DFT results

Crystal & Space group & Case & Method & Volume [Å³/atom] & experimental value \\
\hline
hexagonal ScIrSi & No. 189 & - & r²SCAN & 15.7 & - \\
orthorhombic InRuIrSn & No. 44 & - & HSE & 16.5 & - \\
trigonal Ba$_{3}$HfTi$_{2}$O$_{9}$ & No. 164 & - & r²SCAN & 13.3 & - \\
cubic Cu$_{3}$PS$_{4}$ (copper thiophosphate) & No. 215 & - & HSE & 17.6 & Cu3PS4 (Pmn21): volume = 17.52 Å³/atom (diffraction) \\
PNO2F6 & C2/m & at 3 GPa & r²SCAN+D3(BJ) & 10.5 & - \\
orthorhombic V$_{3}$MoSi$_{2}$ & No. 42 & - & r²SCAN+SOC & 13.5 & - \\
ZrSi2 & P6422 & - & HSE & 16.4 & ZrSi2 (Cmcm): volume = 16.71 Å³/atom (diffraction) \\
rhombohedral Sr$_{2}$TlIO$_{6}$ & No. 146 & - & MS-PBEl & 17.8 & - \\
monoclinic SrBi$_{5}$ & No. 12 & - & HSE & 33.4 & - \\
hexagonal ZnS (zinc sulfide) & No. 186 & - & HSE & 20.0 & volume = 19.78 Å³/atom (16-layer polytype, diffraction) \\
tetragonal BaMgCu & No. 129 & - & r²SCAN+rVV10 & 29.3 & - \\
Y3Lu3WO12 & R3 & - & r²SCAN & 13.1 & - \\